{"compound": "CoCd5O6", "space_group": "P3m1", "method": "DFT (PBE)", "E_form [eV atom⁻¹]": -0.9}
{"compound": "Hf9Cr4Co", "space_group": "P63/mmc", "method": "DFT (PBE)", "E_form [eV atom⁻¹]": -0.1}
{"compound": "ZrPd4Te5Se5", "space_group": "P3m1", "method": "vdW-DF-cx", "E_form [eV atom⁻¹]": -0.4}
{"compound": "Li3LaBi2", "space_group": "P-3m1", "system": "-2% equibiaxial strain in (0001)", "method": "DFT (PBEsol)", "cell volume per atom [Å³ per atom]": 23, "experiment": "unstrained Li3LaBi2 (P-3m1): volume 24.06 Å³/atom (200 K, diffraction)"}
{"compound": "In3GaTe2Se2", "system": "sheet, -1% uniaxial strain in its plane, at right angles to a shortest lattice vector", "method": "DFT (PBEsol)", "unit-cell parameter a [Å]": 4.082, "cell parameter along the b axis [Å]": 6.961, "average nearest-neighbor distance ⟨d_NN⟩ [Å]": 2.628, "height difference Δz between the highest and lowest atoms [Å]": 5.672, "shortest Te–X distance (X in the first shell) [Å]": 2.660, "d_max from Te to its first coordination shell [Å]": 2.815}
{"compound": "LaN", "space_group": "P63mc", "system": "on the lattice of AcN", "method": "DFT (PBEsol)", "bulk modulus K [GPa]": 56, "experiment": "LaN (Fm-3m): bulk modulus 135.5 GPa (powder, high-pressure XRD)"}
{"compound": "wurtzite magnesium oxide", "method": "GW (G0W0 from LDA)", "computed energy band gap [eV]": 6.0, "experiment": "MgO (rock-salt, Fm-3m): band gap 7.8 eV (approximate)"}
{"compound": "CoFe", "space_group": "Cmmm", "system": "+4.5% uniaxial strain along [100]", "method": "LAK", "mean density of states in a window of roughly ±0.2 eV centred on E_F [states/eV per atom]": 0.455, "average Fermi velocity [10⁵ m/s]": 6.095, "spin polarization around the Fermi energy [%]": -48.17, "maximum atom-resolved spin moment [Bohr magnetons]": 2.871, "experiment": "unstrained Fe0.5Co0.5 (B2, Pm-3m): ordered moment 3 μB (for Fe, ordered alloy, approximate value, polarised neutron diffraction)"}